- Rh3Ni4 intermetallic (I4/mmm, No. 139): r2SCAN energy of formation 0.0 eV per atom
- CeOBiS2 (P4/nmm, No. 129): vdW-DF2 (remark: doubtful: it includes the strain energy of another functional's geometry) energy of formation -1.9 eV per atom
- Nb2CrRuN2 (niobium chromium ruthenium nitride) (P4mm, No. 99): MACE-MPA-0 (machine-learned potential) energy of formation -0.6 eV per atom
- VTaC2 (vanadium tantalum carbide) (C2/m, No. 12): PET-MAD-S 1.6 (machine-learned potential) energy of formation -0.7 eV per atom
- Hf2VS4Te2 (C2/m), sheet, 1 layer: r²SCAN+D3(BJ) (remark: doubtful: it includes the strain energy of another functional's geometry) energy of formation -1.2 eV per atom
- Zr2Ti3Ge4 (zirconium titanium germanide) (P21/c, No. 14): PET-OMat-S (machine-learned potential) energy of formation -0.8 eV per atom
- Mg4Au2Sn (R-3m): HSE06 (remark: doubtful: it includes the strain energy of another functional's geometry) energy of formation -0.4 eV per atom
- Pt6Al7InSi (platinum aluminum indium silicide) (P1, No. 1): r2SCAN energy of formation -0.9 eV per atom
- LaCu2 intermetallic (I41/amd, No. 141): PET-OMAD-S (machine-learned potential) (remark: doubtful: it relaxed to a cell whose proportions differ from the given one's by over 8%) energy of formation 0.0 eV per atom
- AgCd2TlS4 (silver cadmium thallium sulfide) (I-42m, No. 121): PBEsol energy of formation -0.4 eV per atom
- Cd3S2Te (C2/c, No. 15): BLYP (remark: doubtful: it includes the strain energy of another functional's geometry) energy of formation -0.4 eV per atom
- IrO2 (iridium oxide) (Pa-3, No. 205): r2SCAN energy of formation -0.9 eV per atom [measured: IrO2 (P42/mnm): formation enthalpy -249.4 kJ/mol]
- AuCu3 intermetallic (Pmmm, No. 47): r²SCAN+rVV10+SOC (remark: doubtful: it includes the strain energy of another functional's geometry) energy of formation 0.0 eV per atom [measured: AuCu3 (Pm-3m): formation enthalpy -29 kJ/mol, or -0.074 eV/atom (320 K)]
- LaNb2O6 (lanthanum niobium oxide) (C2/m, No. 12): HSE06 (remark: doubtful: it includes the strain energy of another functional's geometry) energy of formation -3.0 eV per atom
- Zr8Cu2GaPd intermetallic (P422, No. 89): r2SCAN energy of formation -0.3 eV per atom
- Ba2In intermetallic (Pnma, No. 62): PET-OMat-S (machine-learned potential) energy of formation -0.3 eV per atom
- ordered In0.5GaAl0.5Se3 (C2/c, No. 15): HSE06 energy of formation -0.7 eV per atom
- Mo3CAs (Cmcm, No. 63): PBEsol energy of formation -0.2 eV per atom
- Na2ScSbS4 (P2/m): MACE-MPA-0+D3(BJ) (machine-learned potential) energy of formation -1.3 eV per atom
- PbRuO3 (lead ruthenium oxide) (P21/m, No. 11): SevenNet-0+D3(BJ) (machine-learned potential) (remark: doubtful: it relaxed to a cell whose proportions differ from the given one's by over 8%) energy of formation -1.0 eV per atom
- MgHg2S3 (magnesium mercury sulfide) (Cm, No. 8): r²SCAN+rVV10+SOC energy of formation -0.7 eV per atom
- ScTi3Co16Au4 (P-43m): r2SCAN (remark: doubtful) energy of formation -0.2 eV per atom
- SiTeI (C2/m, No. 12): optPBE-vdW energy of formation -0.3 eV per atom
- Mn4CuS8 (manganese copper sulfide) (F-43m, No. 216): WC (remark: not the ground state; doubtful: it includes the strain energy of another functional's geometry) energy of formation -0.7 eV per atom
- ordered ZnSi0.25Ge0.75O3 (Cm, No. 8): PBEsol energy of formation -1.8 eV per atom
- Ba2LiAgHfS5 (P-1): WC (remark: doubtful: it includes the strain energy of another functional's geometry) energy of formation -1.6 eV per atom
- BiSb3Se4Te2 (Cm, No. 8), free-standing 2D crystal, thickness 1 layer: rVV10 energy of formation -0.1 eV per atom
- Lu3Ru2Ge3 (lutetium ruthenium germanide) (Cmcm, No. 63): PBEsol energy of formation -0.8 eV per atom
- BaRh2Sb (barium rhodium antimonide) (R-3m, No. 166): PBEsol energy of formation -0.5 eV per atom
- MnRuCoSi (manganese ruthenium cobalt silicide) (F-43m, No. 216): PBEsol energy of formation -0.4 eV per atom
- LaPd4Hg intermetallic (F-43m, No. 216): PBEsol+SOC (remark: doubtful: it includes the strain energy of another functional's geometry) energy of formation -0.6 eV per atom
- CoAsTe (P213, No. 198): PBEsol energy of formation -0.3 eV per atom